pyrite-type PtP2 (Pa-3): calculated and measured properties

Lattice thermal conductivity at 300 K: calculated: GGA-PBEsol 64.28 W/(m K); PET-MAD-S 1.6 (machine-learned potential) 47.29 W/(m K); r²SCAN 63.86 W/(m K) | measured: 0.26 W/(cm K), or 26 W/(m K) (thermal conductivity, polycrystal, 300 K, hot-pressed sample)
Volume: calculated: GGA-PBEsol 15.39 Å³/atom; MS-PBEl 15.47 Å³/atom; SevenNet-l3i5 (machine-learned potential) 15.88 Å³/atom; DFT-LDA 15.18 Å³/atom; HSE 15.39 Å³/atom; HSEsol 15.13 Å³/atom; PET-MAD-S 1.6 (machine-learned potential) 15.69 Å³/atom; optB88-vdW 16.14 Å³/atom; PET-OMat-S (machine-learned potential) 15.81 Å³/atom; HISS+SOC 15.2 Å³/atom; r²SCAN 15.64 Å³/atom; HSE06+D3 14.89 Å³/atom; AM05 15.32 Å³/atom; GGA-PBE 15.87 Å³/atom | measured: 15.40 Å³/atom (diffraction)
Lattice constant a: calculated: r²SCAN 5.723 Å; GGA-PBEsol 5.694 Å; GGA-PBE 5.749 Å; HSE 5.695 Å | measured: 5.69 Å (C2 (pyrite type), diffraction); 5.68 Å (C2 (pyrite type)); 5.696 Å
Density: calculated: GGA-PBE 8.97 g/cm³; r2SCAN+rVV10 9.16 g/cm³; HSE06+D3 9.55 g/cm³; HSEsol 9.4 g/cm³; GGA-PBEsol 9.248 g/cm³; HSE 9.243 g/cm³; r²SCAN 9.1 g/cm³ | measured: 9.25 g/cm³ (pyrite type, 298 K); 9.01 g/cm³ (298 K); 9.245 g/cm³ (x-ray); 9.238 g/cm³ (300 K)